When LaSc2Ge3 in Cm is calculated with r2SCAN, the volume is 21.9 Å³ per atom.

When CsCu2F6 in I41/amd is calculated with r2SCAN+rVV10, the volume is 14.5 Å³ per atom.

When TiMoMnRu3Ga2 in Cmme is calculated with r2SCAN, the volume is 14.0 Å³ per atom.

We ran r2SCAN+rVV10 on RbTlBr₄ in I4₁/a and found that its volume is 37.1 Å³ per atom.

When Ca2NiCoN2 in Pmmm is calculated with r2SCAN, the volume is 14.8 Å³ per atom.

When Cu₄Mn₃FeIn₈O₂₀ in Pmm2 is calculated with r2SCAN, the volume is 12.6 Å³ per atom.

We ran r2SCAN on TlYNbO₂ in I4/mmm and found that its volume is 17.3 Å³ per atom.

We ran PBEsol on SrLa₃Ni₂N₄ in Amm2 and found that its volume is 16.7 Å³ per atom.

We ran PBEsol on CoNi in P3̄m1 and found that its volume is 10.4 Å³ per atom.

We ran r2SCAN+rVV10 on SrSnN2 in R-3m and found that its volume is 14.3 Å³ per atom.

We ran r2SCAN+rVV10 on CuAl₂SiTe₆ in C2 and found that its volume is 30.4 Å³ per atom.

When Sr₂NiGa₅Si in Cmcm is calculated with r2SCAN, the volume is 20.3 Å³ per atom.

When VSeF2 in Pmmn is calculated with r2SCAN+U+rVV10, the volume is 17.8 Å³ per atom.

We ran r2SCAN on Os2Si in Cmcm and found that its volume is 13.4 Å³ per atom.

We ran r2SCAN on Fe2P-type CoNiP and found that its volume is 10.6 Å³ per atom.

We ran r2SCAN on B2 VRu in Pm3̄m (spin polarization neglected) and found that its volume is 13.3 Å³ per atom. In experiments on VRu (Pm-3m), the volume is 13.37 Å³/atom (diffraction).

We ran r2SCAN on YTi4N5 in P21/m and found that its volume is 10.4 Å³ per atom.

When CrRuO₅ in P2₁/c is calculated with r2SCAN+rVV10, the volume is 10.0 Å³ per atom.

When Mn₃Co₄Ge₆ in Cmm2 is calculated with r2SCAN, the volume is 13.3 Å³ per atom.

When Li₂Nb₃O₃ in Cm is calculated with r2SCAN, the volume is 11.4 Å³ per atom.

When MgNiGe₃As₄ in C2/m is calculated with r2SCAN+rVV10, the volume is 20.3 Å³ per atom.

We ran r2SCAN on Zr₃Ti₂Mn₃ in C2 (spin polarization neglected) and found that its volume is 16.4 Å³ per atom.

When Li₈Mn₃Sn₄O₁₅ in C2/m is calculated with r2SCAN+U, the volume is 10.2 Å³ per atom.

We ran r2SCAN on LaScC₂ in C2/m and found that its volume is 17.3 Å³ per atom.

When BeW₂N₄ in R3m is calculated with r2SCAN, the volume is 9.2 Å³ per atom.

We ran r2SCAN+rVV10 on Li₂Ba₄TiTcO₆F₆ in I4/mmm and found that its volume is 12.9 Å³ per atom.

We ran r2SCAN on YMo₅ in C2/m and found that its volume is 18.3 Å³ per atom.

We ran r2SCAN+rVV10 on Ra₂Sb in I4/mmm and found that its volume is 47.0 Å³ per atom.

When NbTeF₂ in P6/mmm is calculated with r2SCAN+rVV10, the volume is 26.2 Å³ per atom.

We ran r2SCAN+rVV10 on ordered InSb₀.₅As₀.₅ in P3m1 and found that its volume is 31.4 Å³ per atom.

We ran r2SCAN+rVV10 on Y₃RuSb₄ in R3̄m and found that its volume is 26.3 Å³ per atom.

When InGaO2 in P21/m is calculated with r2SCAN, the volume is 14.2 Å³ per atom.